First-principles data

[DFT-r2SCAN] orthorhombic Ruddlesden–Popper La4Ni3O10 (space group Cmce) (remark: the magnetic order is undecided): max. atomic moment = 1.30 Bohr magnetons, saturation magnetic polarisation J_s = 0.23 T, magnitude of the spin polarization at the Fermi level = 100 %, min(E_non-FM) − E_FM = 0.0 meV per magnetic atom
[DFT-HSE06] NaBaNiH3 (space group P63/mmc): calculated E_gap = 2.03 eV
[DFT-r2SCAN] RbLu2F7 (space group C2/c): theoretical density = 5.99 g/cm³, energy of cohesion = 5.65 eV per atom
[DFT-r2SCAN] EuGaSi (space group P63/mmc): shear elastic modulus = 52.6 GPa, elastic modulus (E) = 124 GPa
[r2SCAN+U] LiGaO2 (space group Cmc21), no spin: volume per atom = 9.0 Å³/atom [experiment: LiGaO2 (Pna21): volume = 10.75 Å³/atom (diffraction)]
[DFT-HSE06] Rb2LiLuF6 (space group R-3m): calculated E_gap = 8.37 eV
[DFT-PBE] U3Si (space group Fm-3m): volume per atom = 18.9 Å³/atom [experiment: U3Si (Pm-3m): volume = 20.52 Å³/atom (diffraction)]
[DFT-PBE] LiGdSi (space group P-62m): volume per atom = 20.6 Å³/atom
[DFT-r2SCAN] Li2Th3Sb2O4 (space group I4/mmm): volume per atom = 18.5 Å³/atom
[DFT-PBE] ordered Ba0.5Ca0.5F2 (space group I41/amd): magnetic moment = 0.00 μB/atom
[DFT-r2SCAN] Ti3AuH3 (space group Pm-3n): formation energy from the elements = -0.51 eV per atom
[r2SCAN+U] Sr3Mn2O8 (space group Imm2): theoretical density = 4.50 g/cm³, E_hull (compound itself excluded from the hull) = 93 meV per atom
[DFT-r2SCAN] VMoCr2Ge (space group Amm2): max. atomic moment = 2.14 Bohr magnetons, saturation magnetic polarisation J_s = 0.00 T, magnitude of the spin polarization at the Fermi level = 0.0 %, min(E_non-FM) − E_FM = -65 meV per magnetic atom
[DFT-r2SCAN] LaLuSc2O6 (space group P21/m): theoretical density = 6.55 g/cm³, energy of cohesion = 7.14 eV per atom
[DFT-PBE] HoPt2Ge2 (space group I4/mmm): formation energy from the elements = -0.78 eV per atom
[DFT-r2SCAN] KPt2ScS6 (space group C2/m): formation energy from the elements = -1.05 eV per atom
[DFT-r2SCAN] CeOF2 (space group Pnma): theoretical density = 5.94 g/cm³, energy of cohesion = 6.00 eV per atom
[DFT-r2SCAN] Fe5CoPd2 (space group R-3m): theoretical density = 8.88 g/cm³, energy of cohesion = 4.54 eV per atom, N(E_F) = 0.847 per eV per atom
[DFT-PBE] MnCr2CN2 (space group P3m1): formation energy from the elements = -0.28 eV per atom
[DFT-r2SCAN] Hf7Ge3O20 (space group C2): formation energy from the elements = -3.19 eV per atom
[r2SCAN+rVV10] SrCuScTe3 (space group Cmcm): bulk elastic modulus = 47 GPa
[DFT-HSE06] K2NaInAs2 (space group Ibam): calculated E_gap = 1.32 eV
[r2SCAN+rVV10] SnO2 (space group I4/m): theoretical density = 5.58 g/cm³, E_hull (compound itself excluded from the hull) = 132 meV per atom, energy of cohesion = 4.88 eV per atom [experiment: SnO2 (P42/mnm): density = 7 g/cm³ (288 to 298 K); SnO2 (tetragonal, P42/mnm): cohesive energy = 1370 kJ/mol, or 4.733 eV per atom (atomization energy at 0 K)]
[DFT-r2SCAN] Ag2HgGeTe4 (space group I-4): calculated minimum vertical gap between the valence and conduction bands = 0.09 eV
[DFT-r2SCAN] AgCdAs (space group Pnma): magnetic moment = 0.00 μB/atom
[DFT-r2SCAN] U2Mn (space group P6/mmm): bulk elastic modulus = 125 GPa
[a learned potential, on a structure that the potential relaxed and DFT didn't] Y2PtSn (space group I-4m2): volume of the MLFF-optimized structure without DFT optimization = 24.32 Å³/atom, MLFF formation energy E_form of the MLFF-optimised structure without DFT re-optimisation = -1.034 eV per atom, energy relative to competing phases from a machine-learning potential, on a geometry optimized with the potential but not with DFT = 60 meV per atom
[r2SCAN+U] Rb2InCrCl6 (space group Fm-3m): formation energy from the elements = -1.68 eV per atom
[DFT-r2SCAN] HfIr (space group Pnma): theoretical density = 17.17 g/cm³, E_hull (compound itself excluded from the hull) = 51 meV per atom, energy of cohesion = 7.74 eV per atom, N(E_F) = 0.45 per eV per atom
[r2SCAN+rVV10] Cu2Cr5Se8 (space group R-3m): max. atomic moment = 3.41 Bohr magnetons, saturation magnetic polarisation J_s = 0.65 T, magnitude of the spin polarization at the Fermi level = 99 %, min(E_non-FM) − E_FM = 25.2 meV per magnetic atom
[DFT-r2SCAN] CsLi2BP2 (space group I4/mmm): magnetic moment = 0.00 μB/atom
[DD-r2SCANH with spin-orbit coupling] reidite-type HfSiO4: calculated E_gap = 7.87 eV [experiment: HfSiO4 (amorphous): band gap = 6.0 eV]